Simulation summary

F6 K2 Mg1 Pt1 in I4/mmm, under 5 GPa
functional: PET-OMat-S (machine-learned potential)
mean atomic volume: 14.7 Å3/atom

Cd2 Li3 O6 V1 in C2/m
functional: PBE+U
mean atomic volume: 11.1 Å3/atom

CuAu-ordered GaAs0.5P0.5
functional: GW (G₀W₀@PBE)
calculated minimum direct band gap: 1.301 eV
experiment: GaAs0.5P0.5 (alloy, F-43m): smallest direct gap 2.04 eV (polycrystal, 1e+17 carriers per cm³, 300 K, electroreflectance)

Mo3ReS8 in P-6m2, -3.6% biaxial strain in the (0001) plane
functional: GFN1-xTB (tight binding)
remark: doubtful: it relaxed to a cell whose proportions differ from the given one's by over 8%
mean atomic volume: 16.7 Å3/atom

ScInYGaN4 in P2/m, +1.6% uniaxial strain along [100]
functional: PBEsol
mean atomic volume: 12.2 Å3/atom

Hf1 O8 Sn2 Ti1 in C2/m
functional: SevenNet-l3i5 (machine-learned potential)
bulk modulus B_0: 190 GPa

alpha-Ga4GeO8 in C2/m, at 3 GPa
functional: GFN1-xTB (tight binding)
mean atomic volume: 11.2 Å3/atom
experiment: Ga4GeO8 (C2/m) at ambient pressure: volume 10.84 Å³/atom (diffraction)

Ag4CoNi3O8 in C2/m
functional: PBE+U
a: 10.42 Å
lattice parameter b: 6.535 Å
c lattice constant: 6.303 Å
conventional unit-cell parameter β: 125.0 degrees